Pd, +2.4% [110] uniaxial strain / AM05 / density of states within about 0.2 eV of the Fermi level: 2.176 states/eV per atom / mean Fermi velocity: 2.994 10⁵ m/s / Drude plasma energy (mean over directions): 7.510 eV / resistivity times mean free path, ρλ (mean over directions): 4.019 10⁻¹⁶ Ω m² / energy relative to the unstrained cell: 3.378 meV/atom / uniaxial stress, positive in tension: 2.795 GPa; vs lab value: unstrained Pd (Fm-3m): plasma energy = 6.5 eV (crystalline, Drude range up to 0.16 eV, damping 0.16 eV, optical)
YCuOS (R-3m) / PBEsol / lowest optical phonon at the zone centre (negative if imaginary): 84.06 cm⁻¹
zinc blende BeSe (No. 216), (111)-plane biaxial strain: -1.2% / r2SCAN (remark: without LO-TO splitting) / top optical phonon: 511 cm-1; vs lab value: BeSe (F-43m): highest zone-centre phonon = 501 cm⁻¹ (film, Raman scattering)
YLaNi4Ga2 (No. 187) / r²SCAN+rVV10 / volume: 17.1 Å³/atom
Mg2Cd3S5 (No. 44), +2% equibiaxial strain in (100), other strain components zero / HISS / calculated smallest direct gap: 3.051 eV
Rb2TiBr2Cl4 (No. 139) / B3PW91 (remark: doubtful: it includes the strain energy of another functional's geometry) / energy of mixing from Rb2TiBr6 and Rb2TiCl6 in the Fm-3m structure: 1.362 meV/atom
Ag4AuSn (No. 5) / PBEsol / density of states within about 0.4 eV of the Fermi level: 0.261 states/eV per atom / highest zone-centre vibration of the computed cell: 161.3 cm⁻¹ / energy of mixing from Au5Sn and Ag5Sn in the R32 structure: -23.37 meV/atom
Mg2Hg2RhNi (No. 5) / r2SCAN / volume: 19.4 Å³/atom
Ba3Sr (No. 65) / LDA / density of states within about 0.2 eV of the Fermi level: 1.215 states/eV per atom
PtPdPb (No. 12) / optB86b-vdW / density of states within about 0.2 eV of the Fermi level: 0.375 states/eV per atom
Hf2Pd2LiAg (No. 38) / r2SCAN / density of states within about 0.2 eV of the Fermi level: 0.337 states/eV per atom
BaPtSn3 (No. 107) / r2SCAN / lattice constant a: 4.929 Å / lattice constant c: 11.16 Å / density: 8.429 g/cm³ / mean distance to the nearest neighbour: 2.862 Å / mean distance from Sn to its nearest neighbour: 2.683 Å; vs lab value: a = 4.85 Å (single crystal, single-crystal X-ray diffraction)
Sr2CaPbTe4 (No. 10) / PET-OMat-S (machine-learned potential) (remark: without LO-TO splitting) / top optical phonon: 166 cm-1
AlB2-type MnB2 (P6/mmm) / LDA / density of states within about 0.4 eV of the Fermi level: 0.330 states/eV per atom / largest spin moment on one atom: 1.896 μB; vs lab value: ordered moment = 2.6 μB (for Mn, 77 K)
Rb2Cu2SSe (No. 38) / PBEsol / mean electron mass: 0.35 m_e
Zr2C (No. 164), in the Ta2C lattice / r2SCAN / density of states within about 0.2 eV of the Fermi level: 0.658 states/eV per atom / mean Fermi velocity: 3.481 10⁵ m/s / Drude plasma energy (mean over directions): 4.344 eV / Drude plasma energy (in the basal plane): 4.446 eV / Drude plasma energy (along c): 4.132 eV / resistivity times mean free path, ρλ (mean over directions): 10.62 10⁻¹⁶ Ω m²
CaWSe4 (No. 88) / PBEsol / volume: 26.8 Å³/atom
Mg2Cd5STe6 (No. 160), (0001)-plane biaxial strain: -1.2% / HSE06 / calculated smallest direct gap: 1.256 eV / energy relative to the unstrained cell: 2.203 meV/atom / mean in-plane stress, positive in tension: -0.891 GPa
HfTe2 (P63mc), -2% biaxial strain in the (0001) plane / HSE06 / calculated band gap: 0.00 eV
Sr4Te2BrCl3 (No. 8) / r²SCAN+D3(BJ) / mean distance from Br to its 3 nearest neighbours: 3.045 Å / mean distance from Cl to its 3 nearest neighbours: 2.967 Å
MgZnGeS4 (No. 82) / PBEsol / lattice constant a: 5.374 Å / lattice constant c: 10.28 Å / density: 3.250 g/cm³ / mean distance to the nearest neighbour: 2.280 Å / mean distance from S to its 3 nearest neighbours: 2.341 Å
Mg2Al2O5 (No. 46) / HSE06 / mean electron mass: 0.38 m_e
Ba2Zn3 (P-3m1) / r2SCAN / resistivity from phonons at 300 K (in the basal plane): 48.85 μΩ cm / resistivity from phonons at 300 K (along c): 120.5 μΩ cm / electron-phonon coupling constant λ: 0.733 / electrons' mean free path at 300 K: 4.466 nm
CaMnF6 (No. 148), -4.5% [0001] uniaxial strain, lateral dimensions fixed / TM / largest spin moment on one atom: 2.671 μB
Bi2S2Se (No. 166) / LDA (remark: doubtful: it includes the strain energy of another functional's geometry) / energy of formation: -0.39 eV/atom
RbYO2 (R-3m) / PBEsol / elastic constant C33: 155.1 GPa / elastic constant C44: 33.95 GPa / Poisson's ratio (Hill average): 0.254 / longitudinal speed of sound in a polycrystal: 5.520 km/s / transverse speed of sound in a polycrystal: 3.171 km/s / elastic Debye temperature: 410.0 K
Sc3RhGa2 (No. 123) / HSE06 / density of states within about 0.2 eV of the Fermi level: 0.316 states/eV per atom
Nb4InC2O (No. 187) / LDA / density of states within about 0.2 eV of the Fermi level: 0.403 states/eV per atom
Al2PBi (I-42d), -3% uniaxial strain along [001] / PBEsol / energy relative to the unstrained cell: 3.819 meV/atom / uniaxial stress, positive in tension: -1.533 GPa
Mg3Cd3SeTe5 (No. 156) / PET-MAD-S 1.6 (machine-learned potential) / energy of formation: -0.87 eV/atom
Si3CGe2 (No. 119) / HSE12s / lowest optical phonon at the zone centre (negative if imaginary): 99.96 cm⁻¹
Rb2PdF5 (P4/mmm), at 5 GPa / PBEsol / density of states within about 0.2 eV of the Fermi level: 0.063 states/eV per atom